* ScGaSi2O7 in C2, at 5 GPa: DFT (PBEsol) volume 10.6 Å³/atom
* rock-salt RbBr in Fm-3m, at 2 GPa: DFT (r2SCAN) lattice constant a 6.682 Å, density 3.682 g/cm³, mean distance to the nearest neighbour 3.341 Å, shortest distance from Br to its first shell of neighbours 3.341 Å, longest distance from Br to its first shell of neighbours 3.341 Å, change in volume -10.23 % [experiment: RbBr (face-centred cubic, Fm-3m) at ambient pressure: density 3.35 g/cm³; RbBr (rock-salt, Fm-3m) at ambient pressure: a = 6.85 Å (298 K)]
* CuPt-ordered Ga$_{2}$PAs, ε$_{biax}$ = +2% in the (0001) plane: GFN1-xTB (tight binding) lowest optical phonon at the zone centre (negative if imaginary) 59.36 cm⁻¹
* BaTb$_{2}$Co$_{2}$O$_{7}$ in C2/m: PBE+U lattice constant a 5.552 Å, lattice constant b 19.80 Å, lattice constant c 5.434 Å, β of the conventional cell 90.00 °
* In2GaAlO6 in R3: SevenNet-l3i5 (machine-learned potential) volume 11.0 Å³/atom
* K8LiAlP4 in C2/m, +1% biaxial strain in the (010) plane: SevenNet-l3i5 (machine-learned potential) energy relative to the unstrained cell 0.582 meV/atom, mean in-plane stress, positive in tension 0.248 GPa
* Si$_{2}$CGe in Cm, ε$_{biax}$ = -1.2% in the (010) plane: DFT (PBE) volume 15.0 Å³/atom
* SnGeTe$_{4}$, two-dimensional (2D) nanosheet: HSE06+D3(BJ) (remark: doubtful: this k-mesh is coarse for a metal) work function 5.22 eV
* Ba$_{2}$LaNbO$_{6}$ in C2/m, ε$_{biax}$ = +1.5% in the (010) plane: DFT (r2SCAN) volume 16.4 Å³/atom [experiment: unstrained Ba2LaNbO6 (C2/m): volume 16.10 Å³/atom (diffraction)]
* SnPb in Fm-3m: DFT (PBEsol) calculated band gap 0.00 eV
* SnCdSe2, sheet, +0.75% uniaxial strain along a shortest lattice vector: DFT (PBEsol) calculated band gap 1.37 eV
* In$_{2}$SeS in P-6m2, -1% [11-20] uniaxial strain: PBE+D3(BJ) lattice constant c 16.52 Å, density 5.091 g/cm³, mean distance to the nearest neighbour 2.593 Å, shortest distance from S to its first shell of neighbours 2.548 Å, longest distance from S to its first shell of neighbours 2.553 Å, mean transverse strain 0.262 %
* AlGaN2 in P4/mmm, +0.5% uniaxial strain along [110]: PBE+D3(BJ) energy relative to the unstrained cell 0.201 meV/atom, uniaxial stress, positive in tension 1.450 GPa
* Ni$_{4}$SiGe$_{3}$ in Pmn2$_{1}$, +1% [001] uniaxial strain: DFT-LDA calculated band gap 0.00 eV
* La$_{2}$PbZrO$_{6}$ in R-3: r2SCAN+rVV10 hole mass (harmonic mean over directions) 0.873 m_e
* tetragonal potassium hexabromostannate in P4/mnc, ε$_{biax}$ = +1.2% in the (001) plane: DFT (PBE) strain normal to the (001) plane -1.146 %
* CsKAgInCl$_{6}$ in P4/nmm: DFT (PBEsol) density 3.675 g/cm³, mean distance to the nearest neighbour 2.750 Å, lattice constant a 7.299 Å, lattice constant c 10.30 Å
* In2AlAsSb2 in F222, +3% biaxial strain in the (001) plane: DFT (PBEsol) density of states within about 0.2 eV of the Fermi level 0.423 states/eV per atom, energy relative to the unstrained cell 14.71 meV/atom, mean in-plane stress, positive in tension 3.153 GPa
* La$_{2}$ScAlO$_{6}$ in C2/m, ε$_{biax}$ = -1.5% in the (100) plane: DFT-LDA volume 11.4 Å³/atom
* SiGeO4 in P21, +3% biaxial strain in the (001) plane, other dimensions held: PW91 electron effective mass 0.70 m_e
* Al$_{4}$P$_{3}$Sb in Amm2: PBE+D3 (remark: doubtful: it includes the strain energy of another functional's geometry) formation energy -0.46 eV/atom
* L10 NiFe, ε$_{biax}$ = +1.5% in the (001) plane: DFT (PBE) density of states within about 0.2 eV of the Fermi level 0.632 states/eV per atom, mean Fermi velocity 4.640 10⁵ m/s, spin polarisation near the Fermi level -45.26 %, largest spin moment on one atom 2.658 μB [experiment: unstrained NiFe (alloy, Fm-3m): ordered moment 2.6 μB (for Fe, neutron diffuse scattering)]
* Ti$_{6}$GaBSb in P-6: DFT-LDA density of states within about 0.2 eV of the Fermi level 0.666 states/eV per atom
* LaAlGe in I41md, +1.5% uniaxial strain along [110], other dimensions held: DFT (PBE) mean distance to the nearest neighbour 2.764 Å, shortest distance from Al to its first shell of neighbours 2.489 Å, longest distance from Al to its first shell of neighbours 2.525 Å
* Nb$_{2}$MnFe in P4/mmm: vdW-DF-C09 density of states within about 0.2 eV of the Fermi level 0.794 states/eV per atom, mean Fermi velocity 3.318 10⁵ m/s, spin polarisation near the Fermi level 47.36 %, largest spin moment on one atom 0.988 μB
* Ti2MnFe in P4/mmm, +2.25% biaxial strain in the (001) plane: CHGNet 0.3.0 (machine-learned potential) lowest optical phonon at the zone centre (negative if imaginary) 123.4 cm⁻¹
* TmFe6Sb6 in Cmcm: DFT (PBE) volume 17.8 Å³/atom
* Pd$_{2}$InAl$_{3}$ in Fmm2, ε$_{biax}$ = +2% in the (100) plane: MACE-MPA-0 (machine-learned potential) energy relative to the unstrained cell 8.237 meV/atom, mean in-plane stress, positive in tension 3.718 GPa
* LuGe2 in Cmmm, -1% biaxial strain in the (100) plane: DFT (r2SCAN) longest distance from Ge to its first shell of neighbours 2.939 Å, strain normal to the (100) plane 0.584 %
* CaSnO$_{2}$ in P4mm, same cell size and shape as PbSnO$_{2}$: PBE0@PBE calculated band gap 3.06 eV
* RuVO$_{4}$ in P2$_{1}$/c, +2% biaxial (001) strain at constant perpendicular cell length: DFT (PBEsol) density of states within about 0.4 eV of the Fermi level 0.900 states/eV per atom, energy relative to the unstrained cell 14.06 meV/atom, mean in-plane stress, positive in tension 12.43 GPa
* Ti$_{3}$Cu$_{2}$Al in Pmmn: DFT-LDA lattice constant a 2.813 Å, lattice constant b 8.350 Å, lattice constant c 7.192 Å, density 5.853 g/cm³, mean distance to the nearest neighbour 2.575 Å